Computed values

Within DFT (r2SCAN), Cd3SSeTe in P3m1 (biaxially strained by -1.5% in the (0001) plane) is found to have an elastic strain energy of 3.996 meV/atom and a half-trace of the in-plane stress tensor (compression negative) of -1.298 GPa. Within DFT (PBE), B2NAs in P3m1 (constrained to the B2NP lattice) (remark: doubtful) is found to have an electronic density of states near the Fermi level (within about 0.2 eV) of 0.068 states/eV per atom. Within revPBE, ZrCuSi2 in P4/nmm is found to have an electronic density of states near the Fermi level (within about 0.2 eV) of 0.408 states/eV per atom. Within DFT (r2SCAN), Ag2V3S6Te in P-62m is found to have a formation energy per atom of -0.84 eV atom⁻¹. ordered Si0.5Ge0.5O2 in P2_1/c (biaxially strained by +0.75% in the (001) plane) was studied in DFT (PBEsol), where its m_e* equals 0.35 m_e. Within r2SCAN+rVV10, CuBrI in P-4m2 is found to have a calculated band gap E_g of 0.00 eV. A sheet of MnI2 was studied in DFT (r2SCAN), where its magnetic moment equals 1.67 μB/atom. Experimentally, Si (Fd-3m) at ambient pressure has a volume of 20.02 Å³/atom (diffraction). type-VIII clathrate silicon (0.5 GPa) was studied in PET-OMAD-S (machine-learned potential), where its volume equals 21.9 A^3/atom. Within DFT (PBE), ScBN2 in R3m (remark: doubtful) is found to have a hole effective mass m_h* harmonically averaged over directions of 3.055 m_e. Within DFT (PBEsol), CaInAs in P3m1 is found to have a density ρ of 4.766 g/cc, an average distance from each atom to its closest neighbor of 2.803 Å, a unit cell dimension a of 4.147 Å, a unit cell dimension c of 5.376 Å and a mean distance between the calcium site and the 6 closest atoms of 3.136 Å. Fe6PtPd5 in P4/mmm was studied in EAM (force field), where its Hill-averaged shear modulus G_H equals 55.90 GPa, its Young's modulus E in the Hill approximation equals 151.9 GPa, its C11 equals 276.5 GPa, its C12 equals 110.0 GPa, its C13 equals 161.7 GPa and its C33 equals 202.2 GPa. Measurements on CuRh2O4 (I41/amd) find an ordered moment of 0.56 μB (for Cu, reduced by quantum fluctuations, at 4 K, by neutron diffraction, on a powder). Within DFT (r2SCAN), CuRh2O4 in Fd-3m is found to have a maximum local spin moment of 0.307 μB. Within DFT (r2SCAN), ordered In0.4Ga0.2Al0.4N in R3m is found to have a hole effective mass m_h* harmonically averaged over directions of 0.534 m_e. BaFe2HfO6 in R3 (biaxially strained by -2.4% in the (0001) plane) was studied in DFT (PBEsol), where its ε_⊥ (normal to the (0001) plane) equals 2.111 %. Ta2Nb4C3 in C2/m (44% unlike-species pairs, C2/m ordering) was studied in DFT (PBE) (remark: doubtful: it includes the strain energy of another functional's geometry), where its formation energy per atom equals -0.58 eV atom⁻¹. Fe3Co3Ni2 in Pmmm was studied in DFT (PBEsol), where its volume equals 10.7 A^3/atom.